Computed values

Task: estimate the Boltzmann equation in r2SCAN result for aluminum chromium oxide (Al3CrO6) in R3 (temperature: 300, grain: 20).
Answer: average frequency-normalised phonon linewidth at 300 K (Boltzmann transport, r2SCAN) 0.71 % and fraction of the phonon thermal conductivity carried by interband tunneling at 300 K (r2SCAN BTE) 1.26 %

Q: What does DFT-r2SCAN give for the (210) surface plane of niobium carbide (Nb3C) in Pmmn?
A: The surface energy is 2.69 J m⁻².

Task: estimate the DFT-r2SCAN result for Ba3Sc2IrO9 in P-3m1.
Answer: mass per unit volume 6.67 g/cm3, decomposition energy (negative if stable) -51 meV/atom and cohesive energy of the solid 5.99 eV/atom

Q: What does r2SCAN+U give for lead bismuth manganese oxide (PbBiMnO4) in P-42_1c?
A: The mass per unit volume is 7.86 g/cm3 and the decomposition energy (negative if stable) is 56 meV/atom.

Task: estimate the DFT-r2SCAN result for mercury beryllium iodide (HgBe5I12) in P1.
Answer: volume per atom 40.3 Å3/atom

Q: What does DFT-r2SCAN give for ScNb2MoC3H in P3m1?
A: The mass per unit volume is 6.79 g/cm3, the cohesive energy of the solid is 6.44 eV/atom and the DOS at EF is 0.443 per eV per atom.

Q: What does DFT-r2SCAN give for the (111) surface plane of Pt-Ga compound Pt5Ga3 in Cmmm?
A: The E_vac − EF is 4.87 eV.

Task: estimate the DFT-HSE06 result for zinc-blende GeC in F-43m.
Answer: calculated smallest direct band-gap energy Eg,dir 4.54 eV

Q: What does DFT-HSE06 give for chromium(III) nitride in P6_3/mmc?
A: The ω_max(Γ) in HSE06 without LO-TO splitting is 694 cm-1, the band strength A of the most intense infrared absorption with the HSE06 hybrid functional is 1455 km/mol per formula unit, the total IR intensity per unit volume (HSE06) is 143.19 km/mol per Å³, the HSE06 IR intensity ratio I_max/ΣI is 57 % and the HSE06 frequency of the most intense IR mode is 411 cm-1.
Experimentally, CrN (Fm-3m) has a highest zone-centre phonon of 403 cm⁻¹ (film, 300 K, far-infrared ellipsometry).

Q: What does AMSET without the carriers' screening of phonons (r2SCAN's bands fitted to HSE06's, with spin-orbit coupling) give for ordered CdSe1.5S0.5 in Pc?
A: The p-type carrier mobility at 600 K computed with AMSET is 17 cm2/V·s, the p-type PF_max (AMSET, 600 K) is 18.9 μW/(cm K²), the p-type Seebeck coefficient S (10¹⁹ cm⁻³, 600 K, AMSET) is 443 uV/K, the dimensionless figure of merit at 600 K, optimized over hole concentration, for an assumed phonon thermal conductivity is 0.73, the second-best-axis μp at 600 K computed with AMSET is 16 cm2/V·s and the polar optical phonon scattering rate of holes in the pure crystal at 600 K is 188.5 per ps.

Task: estimate the r2SCAN+rVV10, quasi-harmonic to first order result for sodium carbide (NaC6) in P6/mmm.
Answer: average linear CTE at 300 K (r2SCAN) 18.9 ppm/°C, Grüneisen γ (300 K, r²SCAN) 1.29 and (∂P/∂T)_V at 300 K (r2SCAN) 2.42 MPa/K

Q: What does r2SCANh give for Ba15SrBi8Al8O48 in F-43m?
A: The mass per unit volume is 7.54 g/cm3 and the decomposition energy (negative if stable) is 34 meV/atom.

Task: estimate the DFT-r2SCAN result for Ca7ZrIrZn in P4/nmm.
Answer: magnetic moment 0.00 μB/atom

Q: What does DFT-r2SCAN give for Rb2Zn2Sb2I in I4/mmm?
A: The mass per unit volume is 4.88 g/cm3, the decomposition energy (negative if stable) is 19 meV/atom, the cohesive energy of the solid is 2.25 eV/atom and the DOS at EF is 0.16 per eV per atom.

Q: What does perturbation theory (r2SCAN) give for CuGaTeSe in Cc (temperature: 600, bands: hse06, carriers: holes, doping: 19)?
A: The ε∞ (AMSET input) is 10.6.

Q: What does DFT-r2SCAN give for ordered Ga0.75Al0.25N in Pmn2_1?
A: The average LO phonon energy is 95 meV, the clamped-ion dielectric constant ε∞ for polaron modeling is 5.06 and the static relative permittivity εs entering the polaron model is 9.4.

Q: What does r2SCAN+rVV10 give for Li2GeSe3 in Amm2?
A: The calculated E_gap is 0.92 eV.

Q: What does DFT-r2SCAN give for Cs2Ga2TaO5(AsO4) in P2_1/m?
A: The magnetic moment is 0.00 μB/atom.

Q: What does r2SCANh give for ZnGe5As2 in P-4m2?
A: The calculated smallest direct band-gap energy Eg,dir is 0.16 eV, the mass per unit volume is 5.32 g/cm3 and the decomposition energy (negative if stable) is 20 meV/atom.

Task: estimate the DFT (LDA) result for the (211) surface of TaCr2 in Fd-3m (no spin).
Answer: E_vac − EF 4.51 eV

Q: What does DFT-r2SCAN give for indium aluminum oxide (InAlO3) in P6_3/mmc?
A: The modulus of elasticity in shear is 99 GPa and the Young's modulus E is 256 GPa.

Task: estimate the strained cells' stresses (r2SCAN+rVV10) result for sulvanite-type Cu3VTe4 in P-43m (temperature: 600, bands: hse06, carriers: electrons, doping: 19).
Answer: longitudinal modulus CL as entered in AMSET 67 GPa

Task: estimate the DFT-r2SCAN result for LaTaO4 in Pna21.
Answer: mass per unit volume 7.75 g/cm3, decomposition energy (negative if stable) -53 meV/atom and cohesive energy of the solid 7.39 eV/atom

Task: estimate the DFT-r2SCAN result for Ti4GeB4N in P6_3/mmc.
Answer: ρph(300 K) along the best-conducting direction (r2SCAN) 53.53 μΩ·cm, resistivity ratio of the least conductive to the most conductive direction at the r2SCAN level 1.20, phonon-limited resistivity at 77 K from the Ziman formula (r2SCAN) 3.50 μΩ·cm, relative temperature coefficient of the electron-phonon resistivity, d(ln ρ)/dT, at 300 K 0.465 % per K, Drude mean free time of electrons at 300 K from the r2SCAN functional 12.4 fs and r2SCAN plasma frequency 2.64 eV